Computed values

When Gd2HgO4 [P-3m1] is calculated with HSE06, the volume per atom is 17 Å³ per atom.
When NdNiRu [Imma] is calculated with r2SCAN, the volume per atom is 17 Å³ per atom.
When tetragonal Sc₂Mg₂Co [I4/mmm] is calculated with r2SCAN, the volume per atom is 20 Å³ per atom.
When monoclinic Sr₂Pt₃O₈ [C2/m] (spin-unpolarized) is calculated with r2SCAN, the volume per atom is 14 Å³ per atom.
When rhombohedral BaSrO₂ [R3̄m] is calculated with r2SCAN, the volume per atom is 19 Å³ per atom.
When orthorhombic Ba₄AlSbO₈ [Cmmm] is calculated with r2SCAN, the volume per atom is 15 Å³ per atom.
When rhombohedral Fe₈Al₃ [R3̄m] is calculated with r2SCAN, the volume per atom is 12 Å³ per atom.
We ran r²SCAN+rVV10 on monoclinic CoC₄H₂O₄·3H₂O [Cc] and found that its volume per atom is 9 Å³ per atom.
We ran r2SCAN on monoclinic Er₃NiSi₃ [C2/m] and found that its volume per atom is 19 Å³ per atom.
When orthorhombic Zr₃IrN [Cmcm] is calculated with r2SCAN, the volume per atom is 17 Å³ per atom.
We ran r²SCAN+U on monoclinic TiV₃O₉ [C2/m] and found that its volume per atom is 12 Å³ per atom.
We ran r2SCAN on tetragonal Ba₃Lu₂O₇ [I4/mmm] and found that its volume per atom is 17 Å³ per atom.
We ran r2SCAN on orthorhombic Gd₃Ag₄Cd₂ [Amm2] and found that its volume per atom is 23 Å³ per atom.
When monoclinic AgMnAs₂O₇ [C2] is calculated with r²SCAN+U, the volume per atom is 13 Å³ per atom.
We ran r²SCAN+rVV10 on Nd2MoTe4O14 [P-1] and found that its volume per atom is 16 Å³ per atom. Experimentally, it has a volume of 15.83 Å³/atom (293 K, diffraction).
When tetragonal YBi(PO₄)₂ [I4̄m2] is calculated with r2SCAN, the volume per atom is 13 Å³ per atom.
When monoclinic MgAu₂SnS₄ [P2] is calculated with r2SCAN, the volume per atom is 24 Å³ per atom.
When orthorhombic Bi₆Cr₂O₁₅ [Ccc2] is calculated with HSE06, the volume per atom is 16 Å³ per atom.
We ran r2SCAN on CsMgI3 [P63/mmc] and found that its volume per atom is 42 Å³ per atom.
When matlockite-type barium fluorobromide is calculated with r²SCAN+rVV10, the volume per atom is 25 Å³ per atom. In experiments on it, the volume is 25.20 Å³/atom (diffraction).
When rhombohedral BaRh₁₂B₆ [R3̄m] is calculated with r2SCAN, the volume per atom is 13 Å³ per atom.
We ran r2SCAN on tetragonal MgHgCd₂S₄ [I4̄2m] and found that its volume per atom is 25 Å³ per atom.
When triclinic SeS₇ [P1] is calculated with r²SCAN+rVV10, the volume per atom is 26 Å³ per atom.
When orthorhombic InAsSe [Pbam] is calculated with r2SCAN, the volume per atom is 28 Å³ per atom.
When cubic Sr₄H₇ [P4̄3m] is calculated with r2SCAN, the volume per atom is 18 Å³ per atom.
When orthorhombic Ba(BF₄)F [Pmn2₁] is calculated with r2SCAN, the volume per atom is 14 Å³ per atom.
We ran r2SCAN on orthorhombic cobalt antimony sulfide [Pbca] and found that its volume per atom is 17 Å³ per atom. In the lab, it shows a volume of 16.90 Å³/atom (diffraction).
We ran r²SCAN+U on MgV5O10 [P1] and found that its volume per atom is 11 Å³ per atom.
When alpha-MnMoO4-type CrVO4 [C2/m] is calculated with r²SCAN+U, the volume per atom is 12 Å³ per atom. When it is measured, the volume is 11.66 Å³/atom (293 K, diffraction).
We ran r2SCAN on MgSi7P10 [P1] and found that its volume per atom is 21 Å³ per atom.
We ran r2SCAN on LaFe4Sb12 [Im-3] and found that its volume per atom is 23 Å³ per atom.
When trigonal Mg₂ZnAs₂ [P3m1] is calculated with r2SCAN, the volume per atom is 20 Å³ per atom.